Calculated properties

PBEsol run on RuCuAl12 (space group Amm2) finished: calculated energy band gap = 0.00 eV
HSE06@PBE run on YNbO4 (space group P21) finished: calculated energy band gap = 4.82 eV; vs measured: YNbO4 (monoclinic fergusonite, C2/c): band gap = 4.55 eV (powder, UV-vis diffuse reflectance)